Calculated properties

PtFe₂ (P3̄m1)
functional: DFT (PBEsol)
magnetic moment: 1.9 Bohr magnetons per atom

MoVS₂Se₂ (P6̄m2)
functional: r2SCAN+rVV10
magnetic moment: 0.2 Bohr magnetons per atom

Sc₂BiCoO₆ (Cc)
functional: DFT (r2SCAN)
magnetic moment: 0.0 Bohr magnetons per atom

Fe₂CoNi (Cm), 10 GPa
functional: DFT (PBEsol)
magnetic moment: 1.8 Bohr magnetons per atom

NbZrTiO₆ (P3m1)
functional: DFT (PBE)
magnetic moment: 0.1 Bohr magnetons per atom

Cs₂OsBr₆ (Fm3̄m)
functional: DFT-LDA
magnetic moment: 0.2 Bohr magnetons per atom

RbMnFeF6 (C2/c)
functional: DFT (r2SCAN)
magnetic moment: 0.0 Bohr magnetons per atom

Ru₃Co₂NiCu₂ (C222)
functional: SCAN
magnetic moment: 0.6 Bohr magnetons per atom

full-Heusler FeCo₂In
functional: DFT (r2SCAN)
magnetic moment: 1.4 Bohr magnetons per atom

ordered TiAl₀.₅Ga₀.₅O₃ (R3), (0001)-plane biaxial strain: +1.5%
functional: DFT (PBEsol)
magnetic moment: 0.2 Bohr magnetons per atom

AgNiAlF₆ (P321)
functional: PBE+U
magnetic moment: 0.2 Bohr magnetons per atom

L10-ordered MnGa
functional: DFT (PBEsol)
magnetic moment: 1.2 Bohr magnetons per atom

EuMoB₃ (P2₁/m)
functional: PBE+U
magnetic moment: 1.4 Bohr magnetons per atom

spinel Sc₂MnSe₄
functional: DFT (PBE)
magnetic moment: 0.7 Bohr magnetons per atom
lab value: saturation moment per atom = 0.6786 μB (single crystal, in a saturating field, 0.5 K, pulsed-field magnetization to 23 T)

WC-type VC, +2% equibiaxial strain in (0001), other strain components zero
functional: DFT-LDA
magnetic moment: 0.0 Bohr magnetons per atom

LiNiO₂ (P4/mmm)
functional: DFT (PBE)
magnetic moment: 0.0 Bohr magnetons per atom

orthorhombic MnNiGe (Pnma), uniaxial strain ε = +2.4% along [010]
functional: optB88-vdW
magnetic moment: 1.0 Bohr magnetons per atom

IrCo2 (I4/mcm)
functional: DFT (PBEsol)
remark: doubtful
magnetic moment: 1.2 Bohr magnetons per atom

HoOs2Sn2 (I4/mmm)
functional: DFT (PBEsol)
magnetic moment: 0.7 Bohr magnetons per atom

EuAg₅ (P6/mmm)
functional: DFT (PBE)
magnetic moment: 1.2 Bohr magnetons per atom

L12 VPt₃, (111)-plane biaxial strain: -1%
functional: DFT (r2SCAN)
magnetic moment: 0.3 Bohr magnetons per atom
lab value: unstrained VPt3 (Cu3Au type, Pm-3m): saturation moment per atom = 0.0253 μB (atomically ordered)

MnTe (Cmc21), +0.75% uniaxial strain along [010]
functional: vdW-DF2
magnetic moment: 0.0 Bohr magnetons per atom

NaScMn4As4 (C2/m)
functional: DFT (PBE)
magnetic moment: 0.7 Bohr magnetons per atom

Cs2NaCoF6 (R-3m), +0.5% biaxial strain in the (0001) plane
functional: PBE0
magnetic moment: 0.2 Bohr magnetons per atom

PdFe (R3̄m)
functional: DFT (PBEsol)
magnetic moment: 1.6 Bohr magnetons per atom
lab value: PdFe (alloy, Fm-3m): saturation moment per atom = 1.685 μB (magnetic induction)

Mn₂AsPS₆, ultrathin sheet
functional: DFT-LDA
magnetic moment: 0.8 Bohr magnetons per atom

CoCu (P6₃/mmc), (0001)-plane biaxial strain: +1.5%
functional: DFT (PBEsol)
magnetic moment: 0.8 Bohr magnetons per atom

γ′-Co₄N
functional: DFT (PBE)
magnetic moment: 1.3 Bohr magnetons per atom

PtFe (Pm3̄m)
functional: DFT-LDA
remark: not the ground state
magnetic moment: 1.7 Bohr magnetons per atom
lab value: PtFe (P4/mmm): saturation moment per atom = 1.7 μB (magnetization)

D023 MnPd₃, AFM, alternating (001) planes
functional: DFT (PBE)
magnetic moment: 0.0 Bohr magnetons per atom

NiFe (R3̄m)
functional: DFT (PBE)
magnetic moment: 1.6 Bohr magnetons per atom
lab value: Fe0.5Ni0.5 (alloy, Fm-3m): saturation moment per atom = 1.56 μB (single crystal, 300 K, disordered, volume magnetization)

SrNiO₂ (Cmcm), in the ferromagnetic phase
functional: DFT (PBE)
magnetic moment: 0.1 Bohr magnetons per atom